[DFT-PBEsol] half-Heusler MgCuSb: cell volume per atom = 19.5 Å3/atom; vs experimental value: volume 19.55 Å³/atom (diffraction)